Computed values

Compound, Space group, Case, experiment, Method, Calculated minimum direct band gap [eV]
Al2O3, Pnnm, at 4 GPa, Al2O3 (R-3c) at ambient pressure: band gap 8.8 eV, PBE, 3.561
TiSiC2, P3m1, -, -, GW (G0W0 from PBE), 1.759
O6Pb2TiZr, Pmm2, -, -, PBE, 2.224
Al3Ga5N8, Cm, +1.5% [001] uniaxial strain, -, PBE+D4, 2.656
zinc-blende GaP, F-43m, -, smallest direct gap 2.9 eV (sphalerite), GW (G0W0 from PBE), 2.716
W3MoSe4Te4, Cm, "+1.6% biaxial strain in the (100) plane, other dimensions held", -, PBE+D3(BJ), 0.783
Sb2Se2Te, -, sheet, -, HSE06@PBE, 1.448
O3-CoNaO2, -, -, -, GW (G0W0 from PBE), 1.765
AlLa2O6Sc, C2/m, +1.5% (100) biaxial strain, -, HSE06, 5.380
BInN2, R3m, -, -, HSE06@PBE, 1.801
WMoSe4, P-6m2, -2% biaxial strain in the (0001) plane, "unstrained WMoSe4 (alloy, P63/mmc): smallest direct gap 1.6 eV (80 K, reflectance)", rev-vdW-DF2, 1.499
PbSrTi2O6, Fm-3m, -, -, r²SCAN, 2.374
Au2AsPO8, C2, -, -, r²SCAN, 2.056
AsINaP, P4mm, -, -, HSEsol, 1.909
AlH6La, R-3m, +1% (0001) biaxial strain, -, GW (G0W0 from PBE), 4.630
O4TiZr, Cmmm, -0.75% [001] uniaxial strain, "unstrained O4TiZr (alloy, Pbcn): band gap 3.65 eV (diffuse reflectance at room temperature)", HSE06, 3.802
CdMgO4Zn2, P3m1, +2.25% (0001) biaxial strain, -, PBE0@PBE, 2.177
Mg2GeSiN4, I-4, -, -, PBE, 3.354
GeO8Si2Zr, P2/m, -, -, HSE06@PBE, 3.443
SnSrHf2O6, P4/mmm, -, -, r²SCAN, 3.477
Al2SSe, P-3m1, in the Ga2SeS lattice, -, GW (G0W0 from PBE), 3.291
low quartz (O2Si), -, +0.75% (11-20) biaxial strain, "unstrained O2Si (P42/mnm): optical gap 8.75 eV (single crystal, 290 K, optical absorption threshold)", PBEsol, 6.056
Bi2Ge2STe4, Cm, -, -, HSE06, 0.880
hexagonal WSi2, P6222, +1.6% biaxial strain in the (0001) plane, -, HSEsol, 0.992
HfO4Si, F-43m, -2.25% (001) biaxial strain, -, PBEsol, 4.758
AgCl6Rb2Sc, P4/mmm, +2% [110] uniaxial strain, -, PBE, 2.249
AlBN2, P3m1, -, -, HSE06@PBE, 3.048
BrCs2I, Fm-3m, -, -, PBEsol, 4.128
Bi3SbTe6, R3m, -2% (0001) biaxial strain, -, PBE+D3(BJ), 0.267
BrGa2N, P-6m2, -, -, rVV10, 0.683
HfZrO4, P-4m2, +3.6% uniaxial strain along [001], -, revPBE, 4.391
AlO3Y, R-3c, "+1.5% [0001] uniaxial strain, lateral dimensions fixed", -, HSE06@PBE, 7.093